DFT results

Calculations on a sheet of WS2 in P63/mmc (5 layers) with r2SCAN+rVV10 yield a VBM depth below vacuum of 5.3 eV. When WS2 (R3m) is measured, the ionisation energy is 5.74 eV (film, 1 layer).
Calculations on the (110) face of WMoSi4 in Cmme (5.9 Å thick) with GGA-PBE (remark: doubtful: it includes the strain energy of another functional's geometry) yield a surface energy per unit area of 2.4 J m-2.
With mBJ, we obtain for CsKGe2I6 in R3m an average electron effective mass of 0.33 m0.
With HSE06@PBE, we obtain for a neutral silicon self-interstitial in zinc silicon nitride in P3m1 (36-atom host supercell) a calculated maximum gap around the Fermi energy of 1.325 eV and a calculated energy of the lowest unoccupied state relative to the highest occupied state of 1.325 eV.